Calculated properties

We ran PBEsol on Mo3N4W (P63mc, no. 186) and found that its density of states within about 0.4 eV of the Fermi level is 0.400 states/eV per atom.
When B5N8Sb3 (P3m1, no. 156) is calculated with r2SCAN+rVV10, the density of states within about 0.4 eV of the Fermi level is 0.068 states/eV per atom.
We ran LDA on Cu4Nb5Si4 (I4/m, no. 87) and found that its density of states within about 0.4 eV of the Fermi level is 0.352 states/eV per atom.
When NbSiC2 (P3m1) is calculated with RPBE, the density of states within about 0.4 eV of the Fermi level is 0.355 states/eV per atom.
We ran PBE on IrNi3Si8 (R-3m) and found that its density of states within about 0.4 eV of the Fermi level is 0.262 states/eV per atom.
When InTe4V (P-6m2, no. 187) (ISPIN = 1) is calculated with r2SCAN+rVV10 (remark: doubtful), the density of states within about 0.4 eV of the Fermi level is 0.731 states/eV per atom.
We ran PBEsol on cubic CTi2 and found that its density of states within about 0.4 eV of the Fermi level is 0.539 states/eV per atom.
When AsCu4P3Zn4 (P-43m, no. 215) (biaxially strained by -3% in the (001) plane) is calculated with LDA, the density of states within about 0.4 eV of the Fermi level is 0.098 states/eV per atom and the mean in-plane stress, positive in tension is -3.581 GPa.
We ran r²SCAN on CdI2-type FeI2 and found that its density of states within about 0.4 eV of the Fermi level is 0.735 states/eV per atom and its largest spin moment on one atom is 3.409 μB. In the lab, FeI2 (P-3m1) shows an ordered moment of 3.7 μB (for Fe).
We ran r²SCAN on Ag5Al5Cu2 (P3m1, no. 156) and found that its density of states within about 0.4 eV of the Fermi level is 0.292 states/eV per atom.
When Al6AsN3P2 (P3m1, no. 156) (same cell size and shape as Ga6N3P2As) is calculated with TPSS, the density of states within about 0.4 eV of the Fermi level is 0.051 states/eV per atom.
We ran LDA on Co2Si (Fm-3m) (no spin) (remark: doubtful) and found that its density of states within about 0.4 eV of the Fermi level is 1.302 states/eV per atom.